CuPt2TiO7 (copper platinum titanium oxide) in P-1, No. 2 by Slack's formula on r²SCAN+U's elastic constants → lattice thermal conductivity estimated with the Slack equation at 300 K 3.1 W/(m K)
zircon-type BNbO4 by Slack's formula on r²SCAN's elastic constants → lattice thermal conductivity estimated with the Slack equation at 300 K 31.4 W/(m K)
Al6Sb4Te3 in Imm2, No. 44 by Slack's formula on r²SCAN+rVV10's elastic constants → lattice thermal conductivity estimated with the Slack equation at 300 K 1.7 W/(m K)
rutile GeO2 by Slack's formula on r²SCAN's elastic constants → lattice thermal conductivity estimated with the Slack equation at 300 K 44.2 W/(m K) [lab value: GeO2 (P42/mnm): thermal conductivity 52.9 W/(m K) (film, 1100 nm, along c, 300 K, time-domain thermoreflectance)]